Computed values

1. Bi2 O1 S2 in Cmc21, no. 36: HSE06 hybrid DFT computed VBM–CBM gap 2.1 eV [experiment: Bi2 O1 S2 (tetragonal layered, CeOBiS2 type, P4/nmm): band gap = 0.99 eV (powder, diffuse reflectance)]